crystal & symmetry & system & method & remark & result & measured \\
\hline
Mo$_{3}$WTa$_{2}$ & Amm2, orthorhombic & - & DFT-PBE & - & atomic volume 16.6 Å3/atom & - \\
Mg$_{3}$B$_{2}$O$_{6}$ & Pnnm, orthorhombic & (010) plane strained biaxially by -4.5% & DFT-PBEsol & - & atomic volume 8.7 Å3/atom & unstrained Mg3B2O6 (Pnnm): volume = 9.29 Å³/atom (diffraction) \\
Zn$_{2}$SeTe & Pmc2$_{1}$, orthorhombic & - & DFT-HSE06 & doubtful: it includes the strain energy of another functional's geometry & total energy with respect to the P3m1-ordered phase -12.55 meV per atom & - \\
Bi$_{4}$AgCo & P2$_{1}$/c, monoclinic & - & SCAN & - & DOS near E$_{F}$ (about ±0.4 eV) 0.603 states/eV per atom & - \\